Compound  Symmetry  System  Theory  Remark  Mean electron effective mass [m_e]  expt.
HfSnSi2O8  I-4m2  -  rSCAN  -  0.45  -
SiGe5N8  I-4  +2% biaxial strain in the (001) plane  DFT (PBE)  -  0.23  -
orthorhombic GeC2O6  C222, No. 21  -  DFT (PBE)  -  0.72  -
tetragonal Ga2AlP3  I-4m2, No. 119  -  r2SCAN+D3(BJ)  doubtful  0.37  -
MgO  Fm-3m  -  WC  -  0.34  -
GaAl2B3N6  P-6m2  -  DFT (LDA)  -  0.78  -
cubic GaAl3N4  P-43m, No. 215  (001) in-plane biaxial strain of +1.6%  PBE+D3  -  0.46  -
orthorhombic AuBiF4  Cmmm, No. 65  -  DFT (PBEsol)  -  0.64  -
cubic Sr2HfSnO6  Fm-3m, No. 225  -  DFT (PBEsol)  -  0.34  -
rhombohedral BaMnO3  R3m, No. 160  +4.5% (0001) biaxial strain, out-of-plane dimension fixed  DFT (r2SCAN)  -  5.10  -
monoclinic Sc2CoIrO6  C2/m, No. 12  -  DFT (PBE)  doubtful  2.96  -
hexagonal diamond (C)  -  external pressure of 2 GPa  GFN1-xTB (tight binding)  -  0.51  C (diamond, Fd-3m) at ambient pressure: electron mass = 0.386 m_e (single crystal, conductivity, time-resolved cyclotron resonance)
cubic perovskite KGeI3  -  -  DFT (PBEsol)  doubtful: the gap is so narrow that the bands may be inverted  0.05  -
AuCuO4Br2  -  sheet  DFT (PBEsol)  -  1.52  -
CsSrCl3  Cmcm  -0.75% biaxial strain in the (100) plane  DFT (PBEsol)  doubtful  0.42  -
orthorhombic YSc2In2N5  Imm2, No. 44  (001) in-plane biaxial strain of +1%  DFT (PBEsol)  -  0.28  -
trigonal WMoSe2Te2  P3m1, No. 156  +2% (0001) biaxial strain, out-of-plane dimension fixed  rev-vdW-DF2  -  0.84  -
rhombohedral CsMnCl3  R-3m, No. 166  +1.5% strain applied along the [1-100] axis  DFT (PBEsol)  not the ground state  1.45  -
BaSnO2  P4mm  -  DFT (PBEsol)  -  0.41  -
zincblende CdSe  -  -  DFT (PBEsol)  -  0.05  CdSe (F-43m): electron mass = 0.119 m_e (film, doped, 10.5 nm, 4.2 K, cyclotron resonance)
monoclinic Y3InAlN5  Cm, No. 8  -  DFT (PBEsol)  -  0.40  -
rhombohedral HgB2TiO6  R-3, No. 148  -  DFT (PBEsol)  -  1.02  -
orthorhombic Ca3SiSe  Imma, No. 74  -3% (001) biaxial strain, out-of-plane dimension fixed  DFT (PBEsol)  -  0.54  -
CdHgV2O7  C2  -  DFT (LDA)  -  1.30  -